As measured, ZnC4H2O4·2H2O (P21/c) has a volume of 9.06 Å³/atom (298 K, diffraction). Calculations on ZnC4H2O4·2H2O in P21/c, no. 14 with r2SCAN+rVV10 yield an average volume per atom of 8.7 Å³/atom.

Calculations on ordered Cd0.8Zn0.2Te in I-4, no. 82 with HSE06 yield an average volume per atom of 34.0 Å³/atom.